Benchmark for LaCoGe (P4/nmm)

Lattice constant c: calculated: r2SCAN 6.737 Å; PBEsol 6.989 Å | experiment: 7.028 Å (diffraction)
Volume: calculated: rVV10 21.09 Å³/atom; LDA 19.21 Å³/atom; PBE 20.85 Å³/atom; r²SCAN+rVV10 20.57 Å³/atom; MACE-MPA-0 (machine-learned potential) 20.88 Å³/atom; revTPSS 20.02 Å³/atom; SevenNet-l3i5 (machine-learned potential) 20.78 Å³/atom; r2SCAN 21.13 Å³/atom; PBEsol 19.83 Å³/atom | experiment: 20.60 Å³/atom (diffraction)
Lattice constant a: calculated: PBEsol 4.124 Å; r2SCAN 4.337 Å | experiment: 4.194 Å (diffraction)